First-principles data

hexagonal ordered Sn0.25Ge0.75Br2 in #187
functional: HSE
calculated bandgap: 2.32 eV

K2PtSi2 in P-3m1
functional: GGA-PBE
calculated bandgap: 0.00 eV

monoclinic Ti3NbB4 in #6, -3.6% biaxial strain parallel to (010), zero out-of-plane strain
functional: r²SCAN
calculated bandgap: 0.00 eV

orthorhombic ordered HgSe0.8Te0.2 in #44
functional: HSE
remark: doubtful: the step to a band edge, which was taken from another method's bands, may not hold here
calculated bandgap: 0.00 eV

Co3Ag3Sn2 in Pmm2, +2% biaxial strain in the (100) plane
functional: GGA-PBE
calculated bandgap: 0.00 eV

monoclinic Cd2ZnS3 in #5, +1% biaxial strain parallel to (001)
functional: GGA-PBEsol
calculated bandgap: 1.17 eV

orthorhombic ordered W0.75Mo0.25S2 in #44
functional: GFN1-xTB (tight binding)
calculated bandgap: 1.42 eV
expt.: W0.75Mo0.25S2 (alloy, P63/mmc): optical gap = 1.9 eV (1 layer, reflectance contrast at room temperature)

antifluorite potassium chlorostannate, +0.75% biaxial strain parallel to (001)
functional: PBE+D3(BJ)
calculated bandgap: 2.44 eV

monoclinic GeSi2O6 in #5
functional: HSE06@PBE
calculated bandgap: 6.49 eV

CLYC (caesium lithium yttrium chloride), external pressure of 1.5 GPa
functional: DFT-LDA
calculated bandgap: 4.65 eV
expt.: Cs2LiYCl6 (Fm-3m) at ambient pressure: band gap = 7.5 eV (estimate from optical spectroscopy)

hexagonal Mg2Ni, -1% biaxial strain parallel to (11-20)
functional: GGA-PBEsol
calculated bandgap: 0.00 eV

triclinic ordered GeS0.2Se0.4Te0.4 in #1
functional: HSE
calculated bandgap: 0.44 eV